| formula | symmetry | system | observed | method | atomic volume [Å³ per atom] |
|---|---|---|---|---|---|
| GaIn3O6 | R3, no. 146 | - | - | SevenNet-l3i5+D3(BJ) (machine-learned potential) | 12.2 |
| Li3Ag | Fm-3m | - | - | PBE | 16.9 |
| Hg5Se4Te | I-4m2, no. 119 | - | - | Stillinger-Weber (force field) | 29.2 |
| tetragonal perovskite potassium niobate | - | +2.4% uniaxial strain along [100] | unstrained KNbO3 (P4mm): volume 12.98 Å³/atom (diffraction) | r²SCAN+D3(BJ) | 13.0 |
| AlGaIn2Se6 | P-6m2, no. 187 | - | - | RPBE+D3 | 25.2 |
| Ga2Al2Sb3As | R3m | - | - | CHGNet 0.3.0 (machine-learned potential) | 27.9 |
| Al2NiCo | P4/mmm, no. 123 | -3.6% biaxial strain in the (110) plane | - | PBE | 11.8 |
| SnPbSrBaO6 | P3m1, no. 156 | - | - | PBE+U | 18.6 |
| PbGeSi2O8 | C2, no. 5 | - | - | PBEsol | 15.2 |
| HfNb3N4 | Pm-3m | - | - | PBEsol | 10.7 |
| Al2Zr4SbP | Pm, no. 6 | -1.5% biaxial strain in the (001) plane | - | MACE-MPA-0 (machine-learned potential) | 19.1 |
| HfNb4C2N3 | R3m | +1.6% biaxial strain in the (0001) plane | - | PET-OMat-S (machine-learned potential) | 11.6 |
| PbCs2O3 | Cmc21, no. 36 | - | - | PBEsol+D3 | 21.5 |
| Ga4TeSeS2 | Cm, no. 8 | - | - | r2SCAN | 24.3 |
| MnRh | Pm-3m | - | volume 14.20 Å³/atom (diffraction) | MACE-MPA-0 (machine-learned potential) | 14.2 |
| Ga6InAlP2As6 | Cm, no. 8 | - | - | SevenNet-l3i5+D3(BJ) (machine-learned potential) | 22.8 |
| Pt6Si5 | P21/m, no. 11 | -2% uniaxial strain along [010] | - | r2SCAN | 15.2 |
| Al2O3 | R-3 | - | Al2O3 (R-3c): volume 8.47 Å³/atom (diffraction) | PET-OMat-S+D3(BJ) (machine-learned potential) | 9.0 |
| Cu5Pt | Cmmm, no. 65 | - | - | PET-OMAD-S (machine-learned potential) | 12.0 |
| CuSnPF | P4/mmm, no. 123 | - | - | PBE | 17.8 |
| TiHfB4 | P6/mmm, no. 191 | +2.4% uniaxial strain along [0001] | - | r2SCAN | 9.4 |
| B2 RuV | - | - | volume 13.50 Å³/atom (diffraction) | LDA | 12.9 |
| PtNiGe2 | Pmn21 | -3% uniaxial strain along [010] | - | PBEsol | 14.7 |
| Li7VO6 | R3 | - | - | PET-OMat-S (machine-learned potential) | 8.8 |
| SnSiC2 | P63mc, no. 186 | - | - | PBE | 13.4 |
| InGaNAs | R3m | +1.2% biaxial strain in the (0001) plane | - | r2SCAN | 19.4 |
| Mn2Fe2PtNi5 | P4mm | -1% uniaxial strain along [001] | - | r²SCAN+rVV10 | 11.9 |
| CdCl2 (cadmium chloride) | R-3m, no. 166 | - | volume 24.94 Å³/atom (diffraction) | LDA | 23.4 |
| 6H-silicon carbide | P63mc, no. 186 | - | volume 10.36 Å³/atom (6-layer polytype, diffraction) | r2SCAN | 10.3 |
| Sr2AlNbO6 (strontium aluminum niobate) | I4/m, no. 87 | - | - | MACE-MPA-0 (machine-learned potential) | 12.2 |
| MoWSe4 | P-6m2, no. 187 | - | - | LDA+SOC | 19.5 |
| SiO2 (silica) | C2, no. 5 | - | SiO2 (P3121): volume 12.58 Å³/atom (diffraction) | Vashishta (force field) | 16.9 |